How well do first-principles methods describe NaFeZr2F11 (C2/m)?

Volume
- calculated, DFT (r2SCAN): 14.38 Å³/atom
- calculated, DFT (PBE): 14.95 Å³/atom
- calculated, r2SCAN+U: 14.45 Å³/atom
- expt.: 14.17 Å³/atom (293 K, diffraction)